DFT results

PET-OMat-S (machine-learned potential) predicts that CaZn5 (P6/mmm) has a volume of 17.9 Å³ per atom.

rev-vdW-DF2 gives CrPSe4 (C2/m) a volume of 23.2 Å³ per atom.

PBEsol gives YScTa2O8 (P2) a volume of 12.1 Å³ per atom.

SevenNet-0 (machine-learned potential) predicts that La3YSc4O12 (Pm) has a volume of 13.3 Å³ per atom.

PBE predicts that α-quartz SiO2 has a volume of 13.4 Å³ per atom. Experiment gives SiO2 (P3221) a volume of 12.55 Å³/atom (diffraction).

LDA gives Ti3Cu2Al (Pmmn) a volume of 14.1 Å³ per atom.

PBEsol gives ε-In2S3 a volume of 21.9 Å³ per atom. In experiments on it, the volume is 21.83 Å³/atom (diffraction).

SevenNet-l3i5 (machine-learned potential) predicts that Ga5P4As (Cm) has a volume of 21.3 Å³ per atom.

PBEsol gives MgZn3O4 (Cm) a volume of 11.9 Å³ per atom.

r²SCAN predicts that Sc2FeCoO6 (R3) (remark: doubtful) has a volume of 10.8 Å³ per atom.

SevenNet-0 (machine-learned potential) predicts that B2NAs (C2/m) has a volume of 11.7 Å³ per atom.

r²SCAN predicts that InAlN2 (P3m1) has a volume of 12.9 Å³ per atom.

GFN1-xTB (tight binding) predicts that bct C (I4/mmm) has a volume of 5.9 Å³ per atom. Experimentally, C (Fd-3m) has a volume of 5.67 Å³/atom (323 K, diffraction).

PET-MAD-S 1.6+D3(BJ) (machine-learned potential) gives Bi2Sb2Se3Te3 (Pm) a volume of 31.0 Å³ per atom.

PET-OMat-S+D3(BJ) (machine-learned potential) gives GaSBr (Pmmn) a volume of 22.9 Å³ per atom.

PBE predicts that In3PAs2 (Imm2) has a volume of 28.5 Å³ per atom.